Calculated properties

InGaN2 in Pna21 / LAK (remark: doubtful: it includes the strain energy of another functional's geometry) / ΔE (vs. P-6m2 phase): -319.7 meV/atom
trigonal NbRuP2 in P3m1, no. 156, under an applied pressure of 6 GPa / PBE / unit-cell edge length a: 3.983 Å / lattice constant c: 4.991 Å / density: 6.197 g/cc / average nearest-neighbor distance ⟨dNN⟩: 2.369 Å
zinc blende SiGe in F-43m, no. 216 / GFN1-xTB (tight binding) (remark: without LO-TO splitting) / highest-frequency Γ mode without LO–TO splitting: 332 cm-1; vs lab value: Si0.5Ge0.5 (diamond-type random alloy, Fd-3m): highest zone-centre phonon = 490 cm⁻¹ (film, 300 K, Raman scattering)
tetragonal Al3Ru2 in I4/mmm, no. 139 / LDA (remark: doubtful) / N(E) within ~0.2 eV of EF: 0.291 states/eV per atom
orthorhombic AlGa2As3 in Imm2, no. 44, uniaxial strain ∥ [010]: +1.6% / GFN1-xTB (tight binding) / strain energy: 1.364 meV/atom / uniaxial stress σ (positive in tension): 1.146 GPa
trigonal GeSi7C8 in P3m1, no. 156 / PBEsol / E_form: -0.19 eV per atom
cubic potassium hexafluorosilicate in Fm-3m, no. 225, uniaxial strain ∥ [111]: -1.5% / r2SCAN / calculated min. direct gap: 8.627 eV; vs lab value: unstrained K2SiF6 (Fm-3m): optical gap = 9.6 eV (powder, 7.3 K, exciton peak in synchrotron VUV luminescence excitation spectrum)
monoclinic Al3BN4 in Cm, no. 8 / HSE06@PBE / calculated min. direct gap: 5.154 eV
KNbSe3 in R3m, at 3 GPa / PBE / atomic volume: 26.3 Å^3/atom
rhombohedral TiMg2GeO6 in R3, no. 146 / PBE / calculated min. direct gap: 3.210 eV
trigonal PbSnIn2Sr2 in P3m1, no. 156 / PBE / calculated electronic band gap: 0.00 eV
orthorhombic VTa6C7 in Immm, no. 71 / PET-OMAD-S (machine-learned potential) (remark: without LO-TO splitting) / highest-frequency Γ mode without LO–TO splitting: 723 cm-1